Ag1 Cs1 Cu1 Rb1 Te2 [P3m1] (1:1 superlattice) was studied in vdW-DF-cx, where its mean atomic volume equals 32.8 Å3/atom.
Cu1 Ni1 Pd1 Ta1 [P2₁/m] (1:1 superlattice) was studied in PET-OMat-S (machine-learned potential), where its mean atomic volume equals 13.8 Å3/atom.
Within r2SCAN, Ca1 Nb2 O6 Sr1 [P4/mmm] (2:2 superlattice) is found to have a mean atomic volume of 13.0 Å3/atom.
Within PBEsol, Rb2 S4 Se1 Te1 [P1] is found to have a mean atomic volume of 30.4 Å3/atom.
Within r2SCAN, Al1 Ga1 Mg1 Se4 [P222] (3:3 superlattice) is found to have a mean atomic volume of 25.3 Å3/atom.
MnFeCo2Si2 [Pmc21] (1 + 1 superlattice) was studied in PBEsol, where its mean atomic volume equals 11.2 Å3/atom.
CdHgC2N4 [P-3m1] (3 + 3 superlattice) was studied in PBEsol, where its mean atomic volume equals 13.4 Å3/atom.
Within r2SCAN, Au3 Hf1 Rh1 Ti1 [P4mm] (2:2 superlattice) is found to have a mean atomic volume of 17.0 Å3/atom.
Within AM05, Cr2 Ga1 [I4/mmm] is found to have a mean atomic volume of 12.0 Å3/atom.
Sn1 Te2 Zn1 [R3̄m] (1:1 superlattice) was studied in SG4, where its mean atomic volume equals 26.1 Å3/atom.
Within HSE06, Rh2Ag [P-3m1] is found to have a mean atomic volume of 14.8 Å3/atom.
Within HISS, Mo2 Nb1 Si2 Zr1 [Pmn2₁] is found to have a mean atomic volume of 15.8 Å3/atom.
Within r2SCAN, BaSrNi2Zn2Si2Ge2 [C222] (1 + 1 superlattice) is found to have a mean atomic volume of 19.1 Å3/atom.
Within r2SCAN, Mg2 N4 Si1 Sn1 [Cm] (1:1 superlattice) is found to have a mean atomic volume of 12.3 Å3/atom.
Co3 Ti1 [I4/mmm] was studied in EAM (force field), where its mean atomic volume equals 12.6 Å3/atom. Experimentally, Co3 Ti1 (Pm-3m) has a volume of 11.80 Å³/atom (diffraction).
Fe1 Hf1 Zn4 [F4̄3m] was studied in PBEsol, where its mean atomic volume equals 13.7 Å3/atom.
TaMo3 [Fm-3m] was studied in HSE06, where its mean atomic volume equals 15.9 Å3/atom.
Within PBEsol, Pb2Cd2S3Se [R3m] is found to have a mean atomic volume of 23.2 Å3/atom.
Within r2SCAN, Ag1 Au1 Li4 Sb2 [P4̄m2] (2:2 superlattice) is found to have a mean atomic volume of 17.8 Å3/atom.
Al2 La1 O6 Sc1 [P4/mmm] (1:1 superlattice) was studied in LDA, where its mean atomic volume equals 9.8 Å3/atom.
Zr6Si2BC [Amm2] (2 + 2 superlattice) was studied in PET-OMat-S (machine-learned potential), where its mean atomic volume equals 17.6 Å3/atom.
Within PBEsol, Ag1 Ca1 Mg1 Sr1 [Pm] (1:1 superlattice) is found to have a mean atomic volume of 31.3 Å3/atom.
Within PET-MAD-S 1.6 (machine-learned potential), Al1 As1 In1 N1 [P3m1] is found to have a mean atomic volume of 18.8 Å3/atom.
Co1 Mg1 Pt1 Si2 [C2/m] (1:1 superlattice) was studied in PBEsol, where its mean atomic volume equals 15.1 Å3/atom.